compound  space group  case  functional  remark  result  measured
α-MoB2  P6/mmm  -  PBEsol  -  density of states N(E) averaged over approximately EF ± 0.2 eV 0.484 states/eV per atom; average electron speed at the Fermi level 6.536 10⁵ m/s; Voigt–Reuss–Hill shear modulus 169.5 GPa; E_Hill 432.4 GPa; c11 609.8 GPa; c12 142.2 GPa  MoB2 (phase not stated): Young's modulus 569 GPa
TiWRuAl intermetallic  F-43m  -  PBE  -  mean atomic volume 15.3 Å³ per atom  -
zinc blende CdTe  -  -2.4% equibiaxial strain in (001)  PET-OMAD-S (machine-learned potential)  -  E_strain 4.993 meV per atom; mean in-plane normal stress in the tension-positive convention -0.965 GPa  -
La3ScN  Pm-3m  -  MACE-MPA-0 (machine-learned potential)  -  Voigt–Reuss–Hill shear modulus 29.99 GPa; E_Hill 74.79 GPa; c11 79.05 GPa; c12 34.39 GPa; c44 36.53 GPa; νH 0.247  -
BaCa2Sb2  P-3m1  -  PET-MAD-S 1.6 (machine-learned potential)  -  formation energy -1.30 eV atom⁻¹  -
zinc-blende InP  F-43m  -1.5% biaxial strain in the (001) plane  WC  -  computed electronic band gap 0.54 eV  unstrained InP (sphalerite, F-43m): band gap 1.35 eV (at Γ)
CdZnSe2  P3m1  -  PW91  -  computed electronic band gap 0.74 eV  CdZnSe2 (alloy, F-43m): band gap 2.1 eV (experimental value quoted from Adachi's 2009 compilation)
molybdenum titanium nitride (MoTiN2)  R3m  -  PET-MAD-S 1.6 (machine-learned potential)  -  mean atomic volume 11.8 Å³ per atom  -
scandium indium nitride (ScInN2)  R3m  -  r2SCAN+rVV10  -  direction-averaged hole mass mh (harmonic mean) 0.920 m_0  -
Zn2STe  P-4m2  +3.6% equibiaxial strain in (001)  LDA  -  electron band mass 0.11 m_0  -
zinc-blende GaAs  F-43m  at 2 GPa  HSE06@PBE  -  computed lowest direct bandgap 1.496 eV  GaAs (F-43m) at ambient pressure: band gap 1.35 eV (direct)
gallium aluminum phosphide (Ga2AlP3)  P3m1  -  GW (G0W0@PBE)  -  computed electronic band gap 2.15 eV  -
MgO  Fm-3m  +2.4% biaxial strain in the (001) plane  PBEsol  -  E_strain 9.918 meV per atom; mean in-plane normal stress in the tension-positive convention 6.721 GPa  -
strontium magnesium antimonide (SrMg2Sb2)  P-3m1  -2% equibiaxial strain in (0001)  PBEsol  -  perpendicular strain ε⊥ along the (0001) normal 1.333 %  -
epsilon-TiH2  I4/mmm  -  PW91  doubtful: it includes the strain energy of another functional's geometry  E − E_fluorite -2.24 meV per atom  -
AlB2-type MgB2  P6/mmm  -  r2SCAN  -  lowest optical phonon frequency at Γ (imaginary shown as negative) 340.7 cm^-1; ρab (phonon-limited, 300 K) 6.652 uOhm cm; phonon resistivity ρph parallel to c at T = 300 K 6.407 uOhm cm; electron-phonon coupling strength λ 0.683; conduction-electron mean free path at 300 K 18.36 nm  resistivity 9.6 μΩ cm (polycrystal, 300 K), resistivity 8 μΩ cm (AlB2 type, 273 K), electron–phonon coupling constant 0.89 (polycrystal, 87.7% dense, by McMillan's formula, McMillan formula with Tc = 39 K)